Simulation summary

[MACE-MPA-0 (machine-learned potential)] ZrCoP2 [P4/nmm, No. 129], +2% [001] uniaxial strain (remark: without LO-TO splitting): maximum zone-center phonon frequency (no LO-TO splitting) = 360 1/cm
[SevenNet-0 (machine-learned potential)] Cu3InO2 [Cmce, No. 64] (remark: without LO-TO splitting): maximum zone-center phonon frequency (no LO-TO splitting) = 634 1/cm
[DFT (PBE)] MnP-type NiSi [Pnma], +2.4% uniaxial strain along [001], other dimensions held (remark: without LO-TO splitting): maximum zone-center phonon frequency (no LO-TO splitting) = 387 1/cm; vs experiment: NiSi (Pnma): highest zone-centre phonon = 398 cm⁻¹ (film, Raman scattering at room temperature)
[MACE-MPA-0 (machine-learned potential)] merenskyite (palladium ditelluride), (0001) biaxial strain, ε = -2% (remark: without LO-TO splitting): maximum zone-center phonon frequency (no LO-TO splitting) = 159 1/cm